DFT results

B3LYP run on LiBaB9O15 in No. 167 finished: calculated direct band gap = 7.59 eV
HSE06+D3 run on EuCdGeS4 in No. 40 finished: E_f = -1.15 eV atom⁻¹
r2SCAN run on TlAsS2 in P21/c finished: lattice parameter a = 6.209 Å, unit cell dimension b = 11.498 Å, cell parameter along the c axis = 12.592 Å, ∠(a, c) = 104.79 degrees
AM05 run on rock-salt BaO finished: lattice parameter a = 5.513 Å; vs experimental value: a = 5.539 Å (NaCl type, 298 K)
r2SCAN run on Hg2SO4 in No. 13 finished: lattice parameter a = 6.339 Å, unit cell dimension b = 4.453 Å, cell parameter along the c axis = 8.402 Å, ∠(a, c) = 92.22 degrees; vs experimental value: a = 6.277, b = 4.429, c = 8.36 Å (single crystal, 295 K, single-crystal X-ray diffraction, on the paper's own axes)
r2SCAN+D4 run on strontium hexaferrite (SrFe12O19) finished: volume = 10.6 A^3/atom; vs experimental value: volume = 10.81 Å³/atom (293 K, diffraction)
vdW-DF2 run on Na2In2GeSe6 in No. 9 finished: E_f = -0.70 eV atom⁻¹
BLYP run on zinc-blende ZnS in F-43m finished: volume = 21.3 A^3/atom; vs experimental value: volume = 19.84 Å³/atom (diffraction)
PBE run on cementite (Fe3C) finished: volume = 9.5 A^3/atom; vs experimental value: volume = 9.70 Å³/atom (340 K, diffraction)
LDA run on YNiAl in P-62m finished: E_f = -0.63 eV atom⁻¹
r2SCAN run on ZnBr2 in No. 142 finished: E_f = -1.05 eV atom⁻¹; vs experimental value: formation enthalpy = -78.6 kcal/mol (298 K)
RPBE run on ZnMn2O4 in No. 141 (remark: without LO-TO splitting) finished: highest phonon wavenumber at q = 0 (without LO–TO splitting) = 622 cm-1; vs experimental value: highest zone-centre phonon = 679 cm⁻¹ (tetragonal spinel, ceramic, 300 K, micro-Raman scattering)